| Formula | Symmetry | Case | Functional | Result | lab value |
|---|---|---|---|---|---|
| α-GaN | - | -2% axial strain in the [0001] direction | AM05 | volume 11.4 Å^3/atom | unstrained GaN (P63mc): volume = 11.52 Å³/atom (diffraction) |
| Rh-Cu-Al compound RhCuAl2 | No. 225 | - | LDA | ΔE_f -0.64 eV/atom | - |